Calculated properties

trigonal SnNbMoSe6 [P3m1]
functional: rev-vdW-DF2
mean atomic volume: 22.6 A^3/atom

CoNiSi [P3m1]
functional: PBEsol
mean atomic volume: 10.4 A^3/atom

CaTiO3 [Amm2]
functional: PBE
mean atomic volume: 12.0 A^3/atom
experiment: CaTiO3 (Pnma): volume = 11.18 Å³/atom (diffraction)

HfMn3Fe3SiGe5 [P2], -0.8% biaxial strain in the (100) plane
functional: PBEsol
mean atomic volume: 12.9 A^3/atom

CdSe [Fm-3m], +1.2% uniaxial strain along [111]
functional: PBE
mean atomic volume: 23.8 A^3/atom
experiment: unstrained CdSe (P63mc): volume = 28.05 Å³/atom (diffraction)

monoclinic Ga2Al2Sb3As [C2]
functional: PET-OMat-S (machine-learned potential)
mean atomic volume: 28.4 A^3/atom

trigonal PtNi3Cu2Al4 [P3m1], +1% biaxial strain parallel to (10-10)
functional: PET-OMat-S (machine-learned potential)
mean atomic volume: 14.1 A^3/atom

trigonal Al2PAs [P3m1]
functional: GFN1-xTB (tight binding)
mean atomic volume: 21.5 A^3/atom

cubic germanium monoselenide
functional: LDA
mean atomic volume: 21.1 A^3/atom
experiment: GeSe (Pnma): volume = 22.91 Å³/atom (diffraction)

beta-quartz beryllium fluoride
functional: PET-MAD-S 1.6 (machine-learned potential)
mean atomic volume: 12.1 A^3/atom
experiment: volume = 12.43 Å³/atom (diffraction)

Pd4GeSi3 [P21/m]
functional: PBEsol
mean atomic volume: 14.9 A^3/atom

trigonal TiNbVN3 [P3m1]
functional: CHGNet 0.3.0 (machine-learned potential)
mean atomic volume: 9.9 A^3/atom